With DFT-PBE, we obtain for vacancy-ordered double perovskite WCs2Cl6 (space group Fm-3m, No. 225) (remark: doubtful) an electronic DOS in a window of about ±0.4 eV centered on the Fermi energy of 0.794 states/eV per atom.
Calculations on Th3Rh3AlGa2 (space group Amm2) with DFT-r2SCAN yield a ΔHf of -0.96 eV atom⁻¹.
With DFT-r2SCAN, we obtain for Ga5N2P2As (space group R3m, No. 160) an electronic DOS in a window of about ±0.2 eV centered on the Fermi energy of 0.056 states/eV per atom.
Calculations on a (100) slab of ordered PdGe0.5Si0.5 (space group Pmn21, No. 31) (6.9 Å slab) with DFT (LDA) (remark: doubtful: it includes the strain energy of another functional's geometry) yield a surface energy per unit area of 1.44 J/m2.
Calculations on a (100)-oriented film of ZrO2 (ca. 9 Å thick) with HSE03 yield an E_vac − E_VBM of 5.86 eV.
Calculations on LaNi2B2C (space group I4/mmm) with MACE-MPA-0 (machine-learned potential) yield a ΔHf of -0.47 eV atom⁻¹.
Calculations on Sc3ZrHf4Si4Ge4 (space group Cm, No. 8) with DFT-PBEsol yield a ΔHf of -0.86 eV atom⁻¹.
With DFT-PBEsol, we obtain for a (11-20) slab of W2Ti (space group P-3m1, No. 164) (8.9 Å slab) a surface energy per unit area of 2.92 J/m2.
Calculations on a (11-20) film of CdSnSb2 (about 7 Å thick (on the ordered crystal's own axes)) with DFT-PBE yield a work function of 4.74 eV.
With BLYP, we obtain for a (100) slab of ordered Hf0.5Zr0.5O2 (space group Pmmn, No. 59) (5.3 Å slab) (remark: doubtful: it includes the strain energy of another functional's geometry) a surface energy per unit area of 1.48 J/m2.
Calculations on a freestanding sheet of ordered Mo0.75W0.25Se2 with DFT-PBEsol yield an E_vac − E_VBM of 5.30 eV.
With PBE+rVV10L, we obtain for a (10-10) slab of SiC (space group P63/mmc, No. 194) (4.9 Å slab) an electron affinity χ of 5.77 eV. Measurements on SiC (4H, P63mc) find an electron affinity of 3.4 eV.
Calculations on Al4InP2As3 (space group R3m, No. 160) with DFT-PBEsol yield a unit-cell edge length a of 4.009 Å, a length of lattice vector c of 49.29 Å, a mass density of 3.700 g/cm^3, a mean nearest-neighbour (NN) spacing of 2.435 Å and a shortest interatomic distance d_min of 2.373 Å.
Calculations on rock-salt NaF with DFT-PBEsol yield a V/N of 12.4 A^3/atom. In the lab, NaF (Fm-3m) shows a volume of 12.49 Å³/atom (341 K, diffraction).
Calculations on a neutral Ag vacancy in silver subfluoride (Ag2F) (space group P-3m1) (27-atom cell) with DFT-PBE yield an electronic DOS in a window of about ±0.4 eV centered on the Fermi energy of 0.118 states/eV per atom.
With PBE+D3(BJ), we obtain for a neutral missing Ga atom (v_Ga) (site 1 of 3) in monoclinic GaTe (Ga-rich limit, 36-atom supercell) a formation energy E_f of 1.70 eV.